We ran HSE06 hybrid DFT on Hf3ScP2 (P-4m2, no. 115) (lattice parameters set to Hf3ScAs2 values) and found that its computed band gap is 0.0 eV.
When C13H12N2O2 (P-1, no. 2) (ε_biax = +2.4% in the (001) plane, all other strains zero) is calculated with HSE06+D3, the computed band gap is 3.6 eV.
We ran DD-r2SCANH on BaIn2O4 (R-3m, no. 166) and found that its computed smallest direct gap is 3.419 eV. Measurements on BaIn2O4 (monoclinic, P21/c) find a band gap of 2.8 eV (powder, diffuse reflectance).
We ran DD-r2SCANH on Ag2CO3 (disilver carbonate) (P2_1/m, no. 11) (+2% strain applied along the [001] axis) and found that its computed smallest direct gap is 3.692 eV.
When TaTiCo6 (Pmm2, no. 25) (ε_biax = +2% in the (001) plane, all other strains zero) is calculated with PET-OMat-S (machine-learned potential), the energy relative to the unstrained cell is 12.93 meV/atom and the mean in-plane stress, positive in tension is 8.302 GPa.
When Zn2TaN3 (C2/m, no. 12) is calculated with DFT (PBEsol), the formation energy is -0.4 eV/atom.
We ran GLLB-SC on KTaO3 (potassium metatantalate) (Pm-3m, no. 221) and found that its mean electron effective mass is 0.52 m_e. Experiment gives it an electron mass of 0.8 m_e (perovskite, density-of-states, Seebeck coefficient).
When Hg3SSe2 (P3m1) (-2% uniaxial strain along [0001]) is calculated with Stillinger-Weber (force field), the energy relative to the unstrained cell is 2.197 meV/atom and the uniaxial stress, positive in tension is -1.283 GPa.
We ran r2SCAN meta-GGA on Tl2NaSmCl6 (Fm-3m) and found that its net magnetic moment is 0.5 μB/atom.
When 1T-titanium disulphide (P-3m1, no. 164) (-1% strain applied along the [0001] axis) is calculated with r2SCAN+D3(BJ), the volume is 19 Å³/atom. Experimentally, unstrained TiS2 (P-3m1) has a volume of 18.96 Å³/atom (diffraction).
When Pb2CdS2Se (C2, no. 5) is calculated with PET-MAD-S 1.6 (machine-learned potential), the shear modulus (Hill average) is 17.64 GPa, the Young's modulus (Hill average) is 47.96 GPa, the highest zone-centre vibration of the computed cell is 223.2 cm⁻¹, the energy relative to the Imm2 order is 2.825 meV/atom, the Poisson's ratio (Hill average) is 0.359 and the longitudinal speed of sound in a polycrystal is 3.315 km/s.
When NiAlPb (F-43m, no. 216) is calculated with MACE-MPA-0 (machine-learned potential), the shear modulus (Hill average) is 30.38 GPa, the Young's modulus (Hill average) is 79.95 GPa, the elastic constant C11 is 120.2 GPa, the elastic constant C12 is 48.35 GPa, the elastic constant C44 is 27.17 GPa and the Poisson's ratio (Hill average) is 0.316.
We ran DFT (PBEsol) on C15 ZrFe2 (Fd-3m) and found that its volume is 14 Å³/atom. In the lab, it shows a volume of 14.83 Å³/atom (diffraction).
When CoCu11 (C2/m, no. 12) ((010) biaxial strain, ε = +3%) is calculated with SevenNet-0 (machine-learned potential), the volume is 12 Å³/atom.
We ran BEEF-vdW on Sc2Se3 (scandium sesquiselenide) (Fddd, no. 70) (+3% strain applied along the [001] axis) (remark: doubtful) and found that its mean electron effective mass is 0.49 m_e.
We ran DFT (PBEsol) on Sc2Al3BN6 (R3, no. 146) and found that its volume is 11 Å³/atom.
We ran DFT (PBEsol) on Ta8NbV5 (Pm, no. 6) (-1% strain applied along the [100] axis) and found that its computed band gap is 0.0 eV.
We ran LAK on Mo2CoPtAl8 (R3, no. 146) ((10-10) biaxial strain, ε = -4.5%) and found that its computed band gap is 0.0 eV.
When MgY2S3 (P-3m1, no. 164) is calculated with HSE03, the density of states within about 0.2 eV of the Fermi level is 0.240 states/eV per atom, the shear modulus (Hill average) is 46.86 GPa, the Young's modulus (Hill average) is 119.3 GPa, the elastic constant C11 is 141.1 GPa, the elastic constant C12 is 49.99 GPa and the elastic constant C13 is 67.40 GPa.
We ran HSE06+D3 on 4H-stannic sulfide (-2% strain applied along the [11-20] axis) and found that its computed band gap is 2.2 eV. When unstrained SnS2 (4-layer polytype, P63mc) is measured, the band gap is 2.22 eV (optical absorption).
When GeTe (Pmma) is calculated with r2SCAN+D3(BJ), the density is 4.857 g/cm³, the mean distance to the nearest neighbour is 2.554 Å, the lattice constant a is 4.252 Å, the lattice constant b is 3.885 Å, the lattice constant c is 8.288 Å and the mean distance from the Te site to its 2 nearest neighbours is 2.592 Å. Experiment gives GeTe (R3m) a density of 6.14 g/cm³.
When Pt3Ag5 (Cmmm, no. 65) is calculated with PET-MAD-S 1.6 (machine-learned potential), the bulk modulus is 132 GPa.
We ran PET-OMat-S (machine-learned potential) on Co4Pt3Ni3 (P3m1, no. 156) (remark: without LO-TO splitting) and found that its highest zone-center phonon frequency is 290 cm-1.
We ran PET-OMat-S (machine-learned potential) on Ta3N5 (Cmcm) (+1.5% uniaxial strain along [001]) and found that its volume is 13 Å³/atom. Experiment gives unstrained Ta3N5 (Cmcm) a volume of 12.82 Å³/atom (diffraction).
We ran PET-OMat-S (machine-learned potential) on CoCu4Ag4 (I4/mmm, no. 139) (remark: not the ground state) and found that its shear modulus (Hill average) is 27.22 GPa, its Young's modulus (Hill average) is 75.40 GPa, its elastic constant C11 is 142.8 GPa, its elastic constant C12 is 78.80 GPa, its elastic constant C13 is 105.9 GPa and its elastic constant C33 is 120.0 GPa.
When Nb6C5As (P-31m) is calculated with SevenNet-0 (machine-learned potential), the volume is 13 Å³/atom.
We ran GAM on ordered Zn0.75Hg0.25Se0.5Te0.5 (Amm2, no. 38) and found that its computed band gap is 0.5 eV.
When Ta4Co3Ir3Al6 (Fmm2) (Fmm2 order with 50% unlike pairs) is calculated with PET-OMat-S (machine-learned potential), the volume is 15 Å³/atom.
We ran HISS on FeSi2 (iron disilicide) (I4/mmm, no. 139) and found that its volume is 12 Å³/atom. Measurements on FeSi2 (P4/mmm) find a volume of 12.88 Å³/atom (diffraction).
When Ta3CaN (Cmcm, no. 63) is calculated with MACE-MPA-0 (machine-learned potential) (remark: without LO-TO splitting), the highest zone-center phonon frequency is 449 cm-1.
We ran DFT (PBEsol) on ScV2O6 (C2/m, no. 12) and found that its net magnetic moment is 0.1 μB/atom.
When ReMoSe4 (Cmm2, no. 35) is calculated with RPA@r2SCAN, the formation energy is -0.4 eV/atom.